DFT results

Q: What does r²SCAN give for CoB2 in P21/m (no spin)?
A: The volume is 8 Å^3/atom.

Task: estimate the r²SCAN result for TlSc3O6 in Ia-3.
Answer: volume 13 Å^3/atom

Q: What does r²SCAN give for monoclinic LiGeO$_2$F in Pm?
A: The volume is 9 Å^3/atom.

Q: What does r²SCAN give for YCo4Al in Cccm?
A: The volume is 15 Å^3/atom.

Task: estimate the r²SCAN result for tetragonal Ba$_3$Lu$_2$O$_5$I$_2$ in I4/mmm.
Answer: volume 23 Å^3/atom

Q: What does r²SCAN+rVV10 give for rhombohedral CdHfN$_2$ (cadmium hafnium nitride) in R-3m?
A: The volume is 13 Å^3/atom.

Q: What does HSE06 give for orthorhombic Hf$_2$TaO$_5$N in Pca2$_1$?
A: The volume is 12 Å^3/atom.

Task: estimate the r²SCAN result for monoclinic Na$_3$Ti$_{14}$N$_{18}$ (sodium titanium nitride) in C2/m.
Answer: volume 10 Å^3/atom

Task: estimate the r²SCAN result for tetragonal Hg in P4/mmm.
Answer: volume 27 Å^3/atom
Experimentally, Hg (P21/c) has a volume of 45.13 Å³/atom (diffraction).

Q: What does r²SCAN+rVV10 give for K5Bi4InSe2S8 in R-3m?
A: The volume is 27 Å^3/atom.

Task: estimate the r²SCAN result for orthorhombic Mg$_3$Pt$_3$Ru$_4$Ir$_2$O$_{24}$ in Immm.
Answer: volume 11 Å^3/atom

Q: What does HSE06 give for CrRhO3 in R32?
A: The volume is 10 Å^3/atom.